DFT results

Formula	Symmetry	System	experimental value	Theory	Remark	Calculated lowest direct band-gap energy E_dir [eV]
GaInS3	R3c, No. 161	-	GaInS3 (P61): band gap 2.73 eV (imaging spectroscopic ellipsometry)	HSE06@PBE	doubtful: the step to a band edge, which was taken from another method's bands, may not hold here	1.088
γ-Zn3P2O8	P21/c	-	-	PBE0@PBE	-	6.592
paraelectric LiNbO3	-	-	LiNbO3 (R3c): smallest direct gap 3.8 eV (single crystal, optical absorption)	HSE06@PBE	-	4.529
K2CdHgF6	P4/mmm	at 4.5 GPa	-	DFT (PBEsol)	-	3.189
Sc2Se2Te	-	free-standing 2D crystal	-	hybrid DFT (HSE06)	-	2.312
CdMgTe2	P3m1, No. 156	at 4 GPa	-	GLLB-SC	-	2.702
AcCl3	P63/m, No. 176	on the lattice of AcBr3	-	DFT (PBEsol)	-	5.148
GeSnTe2	R-3m, No. 166	+1.6% biaxial strain in the (0001) plane	-	DFT-LDA	doubtful: the gap is so narrow that the bands may be crossed or inverted	0.259
wurtzite BeO	P63mc	-	band gap 10.5 eV	GW (G0W0@PBE)	-	10.19
Al6Se5S	-	sheet	-	HSEsol	-	2.752
rutile SnO2	P42/mnm	-	band gap 3.7 eV (n-type)	DFT-LDA	-	1.131
ClFPb	F-43m, No. 216	-	ClFPb (P4/nmm): optical gap 4.59 eV (single crystal, transmission edge)	hybrid DFT (HSE06)	-	5.223
GeSc2Te4	-	free-standing 2D crystal	-	hybrid DFT (HSE06)	-	1.762
Si2Sn	C2/m, No. 12	-	-	PBE0@PBE	-	1.744
CaCd2P2	P-3m1, No. 164	-1% biaxial strain in the (0001) plane	unstrained CaCd2P2 (P-3m1): band gap 1.58 eV (powder, photoluminescence)	HSE06@PBE	-	1.709
orthorhombic MgN2Si	-	+2.4% biaxial strain in the (010) plane	MgN2Si (Pna21): smallest direct gap 6.35 eV (film, optical transmittance)	DFT (PBE)	-	3.939